## S3 Zr1 in P21/m
HSE06+D3 results
volume: 21 Å³/atom

## InGa5Sb6 in R3, +2% biaxial strain in the (0001) plane
PBEsol results
volume: 30 Å³/atom

## C3 Ge1 Si3 Sn5 in Cm, +1% equibiaxial strain in (010)
PBEsol results
volume: 21 Å³/atom

## Cu1 Pt2 Ta1 in I4/mmm
TM results
volume: 15 Å³/atom

## Ga2 Se2 Te1 in C2/m
BEEF-vdW results
volume: 26 Å³/atom
measured: Ga2 Se2 Te1 (I41md): volume = 28.26 Å³/atom (diffraction)

## AuIn3As2Te2 in P-4m2, at 6 GPa
r2SCAN+D4+SOC results
volume: 28 Å³/atom

## Cs1 Ir3 Rb2 S6 in Cm
LDA results
volume: 20 Å³/atom

## Hf1 O2 in Pmn21
r2SCAN results
volume: 11 Å³/atom
measured: Hf1 O2 (P21/c): volume = 11.53 Å³/atom (diffraction)

## HgPbSe2 in P-4m2, +1% biaxial strain in the (110) plane
PET-OMat-S (machine-learned potential) results
volume: 36 Å³/atom

## Ba1 Bi1 F1 Mg1 in P4/nmm
r2SCAN+D3(BJ) results
volume: 26 Å³/atom

## F2 Ge1 N2 Sr2 in P-3m1
r2SCAN+D3(BJ) results
volume: 19 Å³/atom

## In4GaP4As in I-4m2, at 1 GPa
r2SCAN+SOC results
volume: 25 Å³/atom

## N2 S2 Sb1 in C2/m
r2SCAN+D3(BJ) results
volume: 23 Å³/atom

## In5As2Sb3 in R-3m
PBEsol results
volume: 25 Å³/atom

## ZrTi2Si2 in P4/mbm
PET-OMAD-S (machine-learned potential) results
volume: 16 Å³/atom

## CaMgZn2Al in I-4m2, -1.5% biaxial strain in the (001) plane
PET-OMat-S (machine-learned potential) results
volume: 21 Å³/atom

## Br2 Cs1 F1 Ge1 in P21/m
vdW-DF2 results
volume: 33 Å³/atom

## CsKNaH2F in I4mm
PBEsol results
volume: 22 Å³/atom

## Pb1 S3 Se1 Zn2 in Cm
PBEsol results
volume: 23 Å³/atom

## Cs1 Se4 Tl1 Y2 in P-6m2
MS-B86bl results
volume: 32 Å³/atom

## Ge2 V1 in I4/mmm
MACE-MPA-0 (machine-learned potential) results
volume: 15 Å³/atom

## GaAl4N2As3 in R3m
HSE06 results
volume: 17 Å³/atom

## Ag3 Ba1 Ga1 in I4mm
PBEsol results
volume: 23 Å³/atom

## SrNi3 in R-3m
SevenNet-0 (machine-learned potential) results
volume: 18 Å³/atom

## BeHg2Zn2Se5 in I-4m2, -2.4% uniaxial strain along [100]
r2SCAN results
volume: 24 Å³/atom

## 1T-VTe2
rVV10 results
volume: 27 Å³/atom
measured: VTe2 (C2/m): volume = 24.47 Å³/atom (diffraction)

## Li2 Na1 Rb1 S2 in P4mm
PBEsol results
volume: 21 Å³/atom

## Ca2 Pd1 Pt1 in Fm-3m
LDA results
volume: 19 Å³/atom

## C1 Sc3 Sn1 in Pm-3m
r2SCAN results
volume: 19 Å³/atom

## Al1 B1 Ir4 Mg4 in C2/m
PBEsol results
volume: 16 Å³/atom

## Cu2 Ga2 S1 Te3 in C2
PET-OMat-S+D3(BJ) (machine-learned potential) results
volume: 25 Å³/atom

## Bi2 Sb2 Se1 Te5 in C2/m
r2SCAN+D3(BJ) results
volume: 33 Å³/atom